Computed values

At the HSE level, trigonal titanium silicide Ti10Si7 in P-31m shows a density of states N(E) averaged over approximately EF ± 0.4 eV of 0.476 states/eV per atom.

At the HSE level, a neutral Co vacancy (site 2 of 3) in Co3Ni4Al7 in Pm (28-atom cell, from the pure elements) (remark: doubtful: it includes the strain energy of another functional's geometry) shows an energy of formation of 0.77 eV.

At the HSE12 level, a rhombohedral intermetallic Mn2Bi3(10-11) slab in R-3c (8.5 Å thick film) (remark: doubtful: it includes the strain energy of another functional's geometry) shows a surface energy of 0.35 J/m2.

At the SevenNet-0 (machine-learned potential) level, K2UF6 in P-62m shows a cell volume per atom of 16.1 Å^3/atom. In the lab, it shows a volume of 15.49 Å³/atom (diffraction).

At the r²SCAN level, a neutral Sc vacancy in cubic intermetallic ScIrRh6 in Fm-3m (calculated in a cell of 32 atoms) shows a density of states N(E) averaged over approximately EF ± 0.4 eV of 0.937 states/eV per atom.

At the r²SCAN level, a Hf substitutional on Ti (site 1 of 2) in orthorhombic titanium molybdenum carbide Ti2MoC3 in Pnma (1 out of 16) shows a unit cell dimension a of 6.147 angstrom, a b lattice parameter of 4.348 angstrom, a unit cell dimension c of 9.212 angstrom, an average distance from the dopant site to its 6 nearest neighbors of 2.221 angstrom and a relative variation of the volume per atom of 1.089 %.

According to rev-vdW-DF2, a neutral Ge vacancy (next to 6 Hf and 3 Ti) in trigonal hafnium titanium germanide HfTiGe in P31m (pure-element reservoirs, 27-atom supercell) (remark: doubtful: it includes the strain energy of another functional's geometry) has an energy of formation of 4.09 eV.

At the GGA-PBEsol level, an As substitutional on Si in ThCr2Si2-type NpCo2Si2 (1 out of 10) (remark: not the ground state) shows a ΔE_sub of 0.17 eV.

According to LDA, a Cl substitutional on S in a sheet of TaSSe (1 out of 12) has a work function of 5.86 eV.

At the HSE level, the (110) surface of CrRu2Zn in P4/mmm (6.1 Å film) shows a work function of 4.81 eV.

According to HSEsol, a rhombohedral gold tin antimonide AuSn2Sb(10-10) slab in R-3m (7.3 Å thick film) (remark: doubtful) has a density of states N(E) averaged over approximately EF ± 0.2 eV of 0.262 states/eV per atom.

According to rev-vdW-DF2, rhombohedral intermetallic Ba4Ag2Ga in R-3m has a density of states N(E) averaged over approximately EF ± 0.4 eV of 0.831 states/eV per atom.